Computed values

chalcopyrite GaLiSe2
functional: PET-MAD-S 1.6 (machine-learned potential)
volume: 23.4 Å³ per atom
observed: GaLiSe2 (Pna21): volume 22.98 Å³/atom (diffraction)

monoclinic BiKO2 (C2/c, no. 15), +3% biaxial strain in the (010) plane
functional: DFT (LDA)
volume: 17.9 Å³ per atom
observed: unstrained BiKO2 (C2/c): volume 18.92 Å³/atom (diffraction)

Pd3In (Pm-3m), +1.5% biaxial strain in the (111) plane
functional: hybrid DFT (HSE06)
volume: 16.3 Å³ per atom

CaCoCu2 (R3m)
functional: PET-OMat-S (machine-learned potential)
volume: 17.8 Å³ per atom